Sr6Si2SO (C2/m)
functional: PBEsol
density: 3.637 g/cc
average nearest-neighbour interatomic distance: 2.696 Å
lattice constant a: 12.72 Å
cell length b: 7.335 Å
unit-cell parameter c: 7.399 Å
β (conventional cell): 123.6 degrees

Y4ScSe4 (I4/m, no. 87), La-for-Y substitution (LaY), 1/16 substitution
functional: r2SCAN
mean density of states in a window of roughly ±0.4 eV centred on EF: 0.639 states/eV per atom

ordered InAs0.5Sb0.5(101) (P4/nmm, no. 129), 8.5 Å thick layer
functional: HSE06
calculated VBM–CBM gap: 0.00 eV
observed: InAs0.5Sb0.5 (alloy, zinc blende, F-43m): band gap = 0.11 eV (film, 5 K, magneto-infrared transmission)

Co2B (I4/mcm), Ta substituting for Co, 1 in 16
functional: HSE06
remark: doubtful
substitution energy: -1.23 eV

UCrO4(001) (P21/c, no. 14), 5.3 Å thick layer
functional: PBEsol
remark: doubtful
mean density of states in a window of roughly ±0.2 eV centred on EF: 0.833 states/eV per atom
spin polarisation in the vicinity of the Fermi level: 99.98 %

Mg2Ga (P-62m, no. 189), Sn-for-Mg substitution (SnMg) (13-fold site), 1/18 substitution
functional: LDA
remark: doubtful
mean density of states in a window of roughly ±0.4 eV centred on EF: 0.327 states/eV per atom

LuBiO4 (I41/a)
functional: CHGNet 0.3.0 (machine-learned potential)
volume per atom: 13.1 Å3/atom

Sc2Mo2BC2 (P1)
functional: r2SCAN
mean separation ⟨d⟩ between boron and its 2 closest neighbors: 2.111 Å